Computed values

1. SnTiF8 (space group P2/c, no. 13): HSE06 theoretical band gap 6.47 eV
2. HfBaCl6 (space group Fddd, no. 70): PBE density 3.01 g/cm³, energy above competing phases 18 meV/atom, cohesive energy 4.25 eV/atom
3. Ir2TaLi (space group Fm-3m, no. 225): r²SCAN volume 14.3 Å³ per atom
4. La2Pd2Pb (space group P4/mbm): r2SCAN+rVV10 density 9.32 g/cm³, energy above competing phases -46 meV/atom, cohesive energy 4.99 eV/atom, states at Fermi level 0.52 per eV per atom
5. TiGeSiO6 (space group I212121, no. 24): HSE06 theoretical band gap 5.94 eV
6. Eu2SrCl6 (space group P-3m1, no. 164), gap: HSE06, wavelength: 589, thickness: 500: r2SCAN with independent particles and HSE06's gap, at 589 nm refractive index at 589 nm, if that lies below the direct gap 1.73, birefringence at 589 nm, if that lies below the direct gap 0.002
7. BiTe2ClO5 (space group Cm, no. 8): r2SCAN+rVV10 density 5.95 g/cm³, cohesive energy 3.75 eV/atom
8. Ti2Sc3GeSi2 (space group Cmcm, no. 63): PBE magnetic moment 0.00 μB per atom
9. AlBe2RbF8 (space group P-3, no. 147): r2SCAN0 theoretical band gap 10.92 eV
10. MgCN2 (space group R-3m), no spin: r2SCAN+rVV10 shear modulus 26.3 GPa, Young's modulus 73.1 GPa
11. MnLaO3 (space group Imma, no. 74): r²SCAN formation energy -3.01 eV per atom; vs observed: MnLaO3 (Pnma): formation enthalpy -1425 kJ/mol (298.15 K, experimental standard enthalpy)
12. GaIn2HgNa4 (space group P-4m2, no. 115): r²SCAN theoretical band gap 0.00 eV